Calculated properties

crystal & space group & case & observed & method & remark & result \\
\hline
InGa$_{2}$As$_{2}$Sb & #156 & - & - & GGA-PBEsol & doubtful & elastic constant C44 25.33 GPa; Poisson's ratio (Hill average) 0.274; Vickers hardness (empirical estimate) 4.457 GPa; longitudinal speed of sound in a polycrystal 4.156 km/s; transverse speed of sound in a polycrystal 2.319 km/s; elastic Debye temperature 257.8 K \\
w-indium mononitride & - & - & Vickers hardness 11.2 GPa, Debye temperature 660 K (wurtzite, calorimetric, calorimetry); InN (P63mc): C44 55 GPa (film, grazing-incidence inelastic x-ray scattering) & GFN1-xTB (tight binding) & - & elastic constant C44 22.90 GPa; Poisson's ratio (Hill average) 0.335; Vickers hardness (empirical estimate) 4.310 GPa; longitudinal speed of sound in a polycrystal 4.324 km/s; transverse speed of sound in a polycrystal 2.156 km/s; elastic Debye temperature 277.8 K \\
InGaS3 & P63/mmc & - & - & GGA-PBE & - & elastic constant C44 34.88 GPa \\
InAlSb$_{2}$ & #160 & at the lattice parameters of GaAlSb$_{2}$ & - & PET-OMAD-S (machine-learned potential) & - & elastic constant C44 18.37 GPa; Poisson's ratio (Hill average) 0.355; longitudinal speed of sound in a polycrystal 4.189 km/s; transverse speed of sound in a polycrystal 1.986 km/s; elastic Debye temperature 216.9 K \\
Al$_{2}$AsSb & #160 & - & - & PET-OMat-S (machine-learned potential) & - & elastic constant C44 28.70 GPa \\
CdZn2Te3 & P3m1 & - & - & SevenNet-l3i5 (machine-learned potential) & - & elastic constant C44 14.11 GPa \\
Zr$_{3}$Sn$_{3}$N$_{8}$ & #166 & - & - & SevenNet-0 (machine-learned potential) & - & elastic constant C44 62.51 GPa \\
fcc palladium & - & - & C44 71.7 GPa (at room temperature, on a single crystal), Poisson's ratio 0.393 (polycrystal, 291 K, pure, cast), longitudinal speed of sound 4.68 km/s (polycrystal), transverse speed of sound 1900 m/s (fcc), Debye temperature 274 K (fcc) & DFT-LDA & - & elastic constant C44 82.74 GPa; Poisson's ratio (Hill average) 0.392; longitudinal speed of sound in a polycrystal 4.934 km/s; transverse speed of sound in a polycrystal 2.082 km/s; elastic Debye temperature 290.1 K \\
TiTaN$_{2}$ & #187 & - & - & MACE-MPA-0 (machine-learned potential) & - & elastic constant C44 142.7 GPa; Poisson's ratio (Hill average) 0.245; longitudinal speed of sound in a polycrystal 6.980 km/s; transverse speed of sound in a polycrystal 4.056 km/s; elastic Debye temperature 622.6 K \\
YPbPTe & P4/mmm & - & - & GGA-PBE & - & elastic constant C44 18.81 GPa; Poisson's ratio (Hill average) 0.256; longitudinal speed of sound in a polycrystal 4.005 km/s; transverse speed of sound in a polycrystal 2.295 km/s; elastic Debye temperature 247.2 K \\
TiRuTe & #216 & at the lattice parameters of TiFeTe & - & r²SCAN & - & elastic constant C44 74.21 GPa; Poisson's ratio (Hill average) 0.373; longitudinal speed of sound in a polycrystal 6.345 km/s; transverse speed of sound in a polycrystal 2.858 km/s; elastic Debye temperature 375.8 K \\
GaSc$_{3}$O$_{6}$ & #148 & - & - & SevenNet-l3i5 (machine-learned potential) & - & elastic constant C44 60.32 GPa; Poisson's ratio (Hill average) 0.287; longitudinal speed of sound in a polycrystal 7.531 km/s; transverse speed of sound in a polycrystal 4.119 km/s; elastic Debye temperature 597.3 K \\
HfCoNiSi$_{2}$ & #119 & - & - & PET-OMat-S (machine-learned potential) & - & elastic constant C44 96.30 GPa; Poisson's ratio (Hill average) 0.302; longitudinal speed of sound in a polycrystal 5.743 km/s; transverse speed of sound in a polycrystal 3.058 km/s; elastic Debye temperature 427.9 K \\
Cd5Se4Te & I-4m2 & - & - & PET-MAD-S 1.6 (machine-learned potential) & - & elastic constant C44 22.12 GPa; Poisson's ratio (Hill average) 0.345; longitudinal speed of sound in a polycrystal 3.451 km/s; transverse speed of sound in a polycrystal 1.677 km/s; elastic Debye temperature 180.4 K \\
CoPO4 & P3121 & - & - & PET-OMat-S (machine-learned potential) & - & elastic constant C44 21.44 GPa; Poisson's ratio (Hill average) 0.238; longitudinal speed of sound in a polycrystal 3.954 km/s; transverse speed of sound in a polycrystal 2.318 km/s; elastic Debye temperature 316.1 K \\
Ir$_{2}$TlPb$_{2}$ & #164 & - & - & PET-OMat-S (machine-learned potential) & - & elastic constant C44 30.42 GPa \\
Li$_{18}$Sn$_{5}$Si$_{3}$ & #156 & - & - & PET-OMat-S (machine-learned potential) & - & elastic constant C44 17.57 GPa; Poisson's ratio (Hill average) 0.229; longitudinal speed of sound in a polycrystal 4.552 km/s; transverse speed of sound in a polycrystal 2.698 km/s; elastic Debye temperature 342.8 K \\
Ta$_{3}$Nb$_{3}$Si$_{2}$ & #155 & - & - & MACE-MPA-0 (machine-learned potential) & - & elastic constant C44 121.4 GPa \\
ZnHgSeTe & #156 & - & - & WC & doubtful & elastic constant C44 8.84 GPa; Poisson's ratio (Hill average) 0.408; longitudinal speed of sound in a polycrystal 3.129 km/s; transverse speed of sound in a polycrystal 1.235 km/s; elastic Debye temperature 137.3 K \\
TiOsTe & #216 & - & - & r²SCAN & - & elastic constant C44 70.13 GPa; Poisson's ratio (Hill average) 0.323; longitudinal speed of sound in a polycrystal 4.996 km/s; transverse speed of sound in a polycrystal 2.557 km/s; elastic Debye temperature 318.8 K \\
purple plague (gold dialuminide) & - & at the lattice parameters of AuGa$_{2}$ & unstrained AuAl2 (Fm-3m): Debye temperature 192 K (from 197Au recoil-free fraction, Mössbauer recoil-free fraction) & GGA-PBEsol & - & elastic constant C44 50.90 GPa; Poisson's ratio (Hill average) 0.313; longitudinal speed of sound in a polycrystal 4.461 km/s; transverse speed of sound in a polycrystal 2.326 km/s; elastic Debye temperature 291.6 K \\
W$_{2}$PtAl$_{5}$ & #123 & - & - & PET-OMat-S (machine-learned potential) & - & elastic constant C44 72.82 GPa \\
InGa$_{2}$As$_{3}$ & #119 & - & - & GGA-PBEsol & doubtful & elastic constant C44 43.45 GPa; Poisson's ratio (Hill average) 0.267; Vickers hardness (empirical estimate) 5.043 GPa; longitudinal speed of sound in a polycrystal 4.406 km/s; transverse speed of sound in a polycrystal 2.483 km/s; elastic Debye temperature 283.2 K \\
HfSnSi2O8 & I-4m2 & - & - & MACE-MPA-0 (machine-learned potential) & - & elastic constant C44 85.28 GPa; Poisson's ratio (Hill average) 0.307; longitudinal speed of sound in a polycrystal 7.338 km/s; transverse speed of sound in a polycrystal 3.873 km/s; elastic Debye temperature 579.8 K \\